Computed values

Compound; Symmetry; Case; Functional; Remark; Result; experiment
melilite-type Sr2MnSi2O7; -; neutral point defect Cu(i), 48-atom cell; DFT (r2SCAN); -; "calculated widest gap near the Fermi level 1.811 eV; calculated gap between filled and empty levels 1.811 eV"; -
rubidium calcium fluoride (RbCaF3); P4/mbm, no. 127; -; hybrid DFT (HSE06); -; "calculated widest gap near the Fermi level 8.757 eV; calculated gap between filled and empty levels 8.757 eV"; RbCaF3 (Pm-3m): band gap = 10.9 eV
Li2InGaS4; I-4, no. 82; point defect Ge(Ga), 1 in 4; DFT (r2SCAN); -; "calculated widest gap near the Fermi level 2.079 eV; calculated gap between filled and empty levels 0.000 eV"; -
zinc-blende beryllium selenide; -; point defect Ge(Se), 1 in 27; DFT (r2SCAN); -; "calculated widest gap near the Fermi level 1.560 eV; calculated gap between filled and empty levels 0.000 eV"; undoped BeSe (F-43m): band gap = 4.2 eV
tetragonal lead titanate; -; point defect Ba(Ti), 1 in 8; hybrid DFT (HSE06); -; "calculated widest gap near the Fermi level 3.207 eV; calculated gap between filled and empty levels 0.000 eV"; -
orthorhombic barium metasilicate; -; point defect Se(O) (site 2 of 3), 1 in 24; SCAN+rVV10; -; "calculated widest gap near the Fermi level 4.392 eV; calculated gap between filled and empty levels 4.392 eV"; -
K2Ag2TiS4; C222, no. 21; neutral point defect Ag(Ti), 36-atom cell; DD-RSH-CAM; -; "calculated widest gap near the Fermi level 2.296 eV; calculated gap between filled and empty levels 0.987 eV; net spin moment of the cell 3 μB; largest spin moment on one atom 0.475 μB"; -
Na2Te3Mo3O16; C2, no. 5; -; hybrid DFT (HSE06); -; "calculated widest gap near the Fermi level 3.960 eV; calculated gap between filled and empty levels 3.960 eV"; band gap = 2.95 eV
β-selenium dioxide; Pmc21, no. 26; point defect H(O) (site 3 of 3), 1 in 16; HSE06+D3(BJ); doubtful; calculated widest gap near the Fermi level 1.597 eV; -
mercurous tungstate (Hg2WO4); C2/c, no. 15; neutral point defect V(O) (3-fold site), 28-atom cell; hybrid DFT (HSE06); -; "calculated widest gap near the Fermi level 2.330 eV; calculated gap between filled and empty levels 2.330 eV"; -
K7TaAs4; Pmn21; neutral As vacancy (6-fold site), 24-atom cell; revTPSS; -; "calculated widest gap near the Fermi level 0.480 eV; calculated gap between filled and empty levels 0.186 eV"; undoped K7TaAs4 (Pmn21): band gap = 1.8 eV
Ba2SrCaS4; P2/m, no. 10; point defect Se(S) (next to 3 Ba, 2 Ca and 1 Sr), 6.25% Se; HSEsol; -; "calculated widest gap near the Fermi level 2.908 eV; calculated gap between filled and empty levels 2.908 eV"; -